DFT results

We ran hybrid DFT (HSE06) on CsAlS₂ [C2/c] (with the lattice vectors of CsAlSe₂) and found that its bulk modulus is 9 GPa.

We ran PBEsol+DMFT on RuGaH₆ [R3̄] and found that its largest lasting moment of a d shell in the paramagnet is 0.978 μB and its largest instantaneous moment of a d shell is 1.531 μB.

We ran DFT (r2SCAN) on MoBiF₆ [R3̄] and found that its net magnetic moment is 0.4 μB/atom.

When Al₄W₅ [I4/mmm] is calculated with DFT (PBEsol) (remark: without LO-TO splitting), the highest zone-center phonon frequency is 351 cm-1.

We ran HSE06+D3(BJ) on C₁₄H₆Br₂O₂ [P1̄] (P = 6 GPa) and found that its volume is 9 Å³/atom. Experimentally, C14H6Br2O2 (P-1) at ambient pressure has a volume of 11.91 Å³/atom (100 K, diffraction).

When ordered Ba₀.₅Ca₁.₅Au₃Cu [R3m] is calculated with mBEEF (remark: doubtful: it includes the strain energy of another functional's geometry), the formation energy is -0.6 eV/atom.

When Ca₂Hf₂ZrO₈ [C2/m] is calculated with TASK (remark: doubtful), the hole mass (harmonic mean over directions) is 2.275 m_e.

We ran hybrid DFT (HSE06) on BaPb4S5 [Immm] and found that its density is 6.737 g/cm³, its mean distance to the nearest neighbour is 2.970 Å, its lattice constant a is 4.271 Å, its lattice constant b is 6.059 Å, its lattice constant c is 21.46 Å and its mean distance from the S site to its 6 nearest neighbours is 3.029 Å.

When Co₃AlNi₄ [P2/m] is calculated with EAM (force field), the lowest optical phonon at the zone centre (negative if imaginary) is 124.8 cm⁻¹.

When BaBiF₆ [R3̄m] (P = 2 GPa) is calculated with DFT (r2SCAN), the density of states within about 0.2 eV of the Fermi level is 0.434 states/eV per atom.

When BaSrPt₂Al₃ [Cm] is calculated with DFT (r2SCAN), the formation energy is -0.9 eV/atom.

We ran PET-OMAD-S (machine-learned potential) on ordered Ba₀.₂₅Sr₀.₇₅ZrO₃ [P4̄2m] (under biaxial strain of +1% in the (001) plane) and found that its volume is 14 Å³/atom.